Co₃Ir₇ (space group C2/m) was studied in r²SCAN, where its Fermi-level density of states g(E_F) in the presence of SOC equals 0.99 per eV per atom and its cohesive energy including spin-orbit coupling equals 5.83 eV atom⁻¹.
Within r²SCAN, NbNi₁₄Sn (space group P4/mmm) is found to have an E_f of -0.05 eV atom⁻¹.
Measurements on TiCl3 (P63/mcm) find a refractive index of 1.85 (at 700 nm, optical interference during film growth). TiCl3 (space group C2/m) was studied in r2SCAN+U+rVV10 shifted to the HSE06 gap, where its refractive index n (λ → ∞) equals 1.93, its electronic contribution to the dielectric constant equals 3.73, its optical constant n at 589 nm equals 2.00, its birefringence Δn at long wavelengths equals 0.138, its 589 nm birefringence equals 0.185 and its threshold energy for direct absorption of 1 per micrometer equals 2.66 eV.
TaPtCuZn (space group F4̄3m) was studied in r²SCAN, where its Fermi-level density of states g(E_F) in the presence of SOC equals 0.24 per eV per atom and its cohesive energy including spin-orbit coupling equals 4.85 eV atom⁻¹.
Ba₂CuZrTe₅ (space group Cmc2₁) was studied in r2SCAN+rVV10, where its average Bader volume per Ba atom equals 27.4 Å³, its average Bader volume per Cu atom equals 16.1 Å³, its average Bader volume per Zr atom equals 15.5 Å³ and its average Bader volume per Te atom equals 41.6 Å³.
Within r2SCAN+rVV10, C₁₆H₁₆N₂O (space group P1̄) is found to have an energy above the convex hull of 214 meV atom⁻¹, a cohesive energy of 4.98 eV atom⁻¹ and a density ρ of 1.40 g/cm^3.
CaPtTeO₆ (space group P3̄1c) was studied in r²SCAN, where its per-atom electron population of the occupied Pt(5d) states equals 7.6, its occupied Pt 5d band center relative to the valence band maximum equals -3.44 eV, its per-atom electron population of the occupied Te(5s) states equals 0.8, its occupied Te 5s band center relative to the valence band maximum equals -9.89 eV, its per-atom electron population of the occupied Te(5p) states equals 1.2 and its occupied Te 5p band center relative to the valence band maximum equals -5.96 eV.
Ca₅Sn₄ (space group C2/m) was studied in r²SCAN, where its ρλ figure of merit along the worst transport axis equals 161 ×10⁻¹⁶ Ω m².
SnGe₂O₆ (space group C2/c) was studied in GW (G₀W₀@r2SCAN), where its calculated bandgap equals 5.16 eV.
Within r²SCAN, VFe₄Au (space group F4̄3m) is found to have an E_f of -0.02 eV atom⁻¹.
BaSrAl₂Si₂ (space group P3̄m1) was studied in r²SCAN, where its interband imaginary permittivity ε″ at 0.5 eV equals 7.1, its interband imaginary permittivity ε″ at 0.75 eV equals 7.9, its interband imaginary permittivity ε″ at 1 eV equals 11, its interband imaginary permittivity ε″ at 1.25 eV equals 7.6, its interband imaginary permittivity ε″ at 1.5 eV equals 5.4 and its interband imaginary permittivity ε″ at 2 eV equals 7.3.
Within r²SCAN, Tm4B3C4 (space group P-1) is found to have a L* of 62, an a* value of -1, a CIELAB b* (+ yellow, − blue) of 2 and a C* value in CIELAB color space of 2.
MgZr2Ru5Si2 (space group P4/mbm) was studied in r²SCAN, where its E_f equals -0.63 eV atom⁻¹.
Mo₃NiPtN (space group P2₁3) was studied in r²SCAN, where its Fermi-level density of states g(E_F) in the presence of SOC equals 0.30 per eV per atom.
Within r2SCAN+rVV10, Ba₂GaBiP (space group P2₁/m) is found to have an E_f of -0.98 eV atom⁻¹.
YScSn (space group P4/nmm) was studied in r²SCAN, where its L* equals 76, its a* value equals 0.00, its CIELAB b* (+ yellow, − blue) equals 2 and its C* value in CIELAB color space equals 2.